First-principles data

DFT (PBE) run on orthorhombic NiGe (Pnma), (100) surface, 8.1 Å film finished: avg. NN distance r_NN = 2.377 Å, extent of the slab's atomic coordinates along the surface normal = 7.308 Å, minimum atomic pair distance r_min = 2.337 Å
DFT-LDA run on hexagonal InTe (indium monotelluride) (P63/mmc), (10-10) surface plane, 11.2 Å slab finished: WF = 4.8 eV
DFT-LDA run on thallium fluoride-I, sheet, number of layers: 2 finished: effective mass of electrons = 0.41 m0
DFT (PBE) run on tetragonal Hf3TiC2N2 (P4mm), (110) surface plane, 6.8 Å slab finished: avg. NN distance r_NN = 2.178 Å, extent of the slab's atomic coordinates along the surface normal = 4.738 Å, minimum atomic pair distance r_min = 2.020 Å
rev-vdW-DF2 run on Hf3S2Se2Te2 (C2/m), sheet, 1 layer (remark: doubtful) finished: WF = 5.0 eV
DFT-LDA run on orthorhombic ordered Sc0.6Al0.4N (Immm) finished: volume per atom = 10 Å³ per atom
r²SCAN+rVV10 run on Ga3AlO6 (R3) finished: ΔH_f = -2.4 eV per atom
PBE+D3(BJ) run on 1T-tantalum disulfide finished: volume per atom = 18 Å³ per atom [experiment: TaS2 (Fmm2): volume = 35.06 Å³/atom (diffraction)]
DFT (PBE) run on SnGeSe4, neutral Sn vacancy in a sheet, 36-atom cell, from the pure elements finished: formation energy = 3.5 eV
DFT (PBEsol) run on MnP-type PdSi (Pnma), (010) surface, 5.2 Å film finished: E_surf = 1.5 J/m²
DFT (r2SCAN) run on cubic ordered InSe0.75S0.25 (Pm-3m) finished: density of states N(E) averaged over approximately E_F ± 0.4 eV = 0.434 states/eV per atom, ω_max(Γ) of the simulation cell = 152.1 cm-1, energy relative to the composition-weighted average of InSe and InS in their Fm-3m forms = 7.006 meV atom⁻¹
DFT (PBE) run on tetragonal ordered NaCl0.2Br0.8 (I4/mmm), (100) surface plane, 6.3 Å slab finished: electron affinity (EA) = 2.4 eV
PBE+D3 run on LiNbO3-type ZnGeO3 (R3c), (11-20) surface, 10.2 Å film finished: ionization potential (IP) = 7.0 eV
DFT-LDA run on tetragonal sodium gallium telluride NaGaTe2 (I4/mcm), (101) surface plane, 15.5 Å slab finished: computed minimum direct band gap = 0.709 eV
DFT (r2SCAN) run on orthorhombic Nb2O5 (niobium pentoxide) (Cmmm) finished: volume per atom = 14 Å³ per atom [experiment: Nb2O5 (C2/c): volume = 11.91 Å³/atom (diffraction)]
SevenNet-0 (machine-learned potential) run on FeB-type YNi (Pnma), (010) surface plane, 4.1 Å slab finished: E_surf = 1.0 J/m²
DFT (PBE) run on trigonal Sn2GeSeTe2 (P3m1), (11-20) surface plane, 4.3 Å slab finished: ionization potential (IP) = 4.8 eV
DFT (PBE) run on hexagonal ordered Ta0.25Nb0.75C (P-6m2), neutral Nb self-interstitial, 32-atom simulation cell, with respect to the elemental phases finished: formation energy = 4.2 eV
DFT (PBE) run on hexagonal TiSe (titanium monoselenide) (P63/mmc) finished: computed E_g = 0.0 eV
SevenNet-0 (machine-learned potential) run on monoclinic scandium gallium oxide ScGaO3 (C2/m) finished: arithmetic mean of the Voigt and Reuss shear moduli = 59.44 GPa, isotropic Young's modulus in the Voigt–Reuss–Hill (VRH) scheme = 155.9 GPa, ω_max(Γ) of the simulation cell = 689.3 cm-1, VRH Poisson's ratio = 0.312, longitudinal sound velocity v_l (polycrystalline) = 6.993 km/s, polycrystalline shear wave velocity = 3.658 km/s
DFT (PBEsol) run on HfCo2 (Fd-3m), Pt substituting for Co, 1 in 16 finished: density of states N(E) averaged over approximately E_F ± 0.4 eV = 1.275 states/eV per atom
DFT (PBE) run on hexagonal CsLiSO4 (cesium lithium sulfate) (P63), Rb-for-Cs substitution, substituted fraction x = 1/4 finished: energy of substitution = 0.0 eV
RPBE run on In2PSb (P3m1), Si substituting for Sb, under +0.5% of biaxial strain in the (0001) plane, 1 in 9 finished: density of states N(E) averaged over approximately E_F ± 0.4 eV = 0.109 states/eV per atom
DFT (PBEsol) run on trigonal LuF3 (lutetium fluoride) (P-3c1), (0001) surface plane, 6.8 Å slab finished: computed E_g = 6.8 eV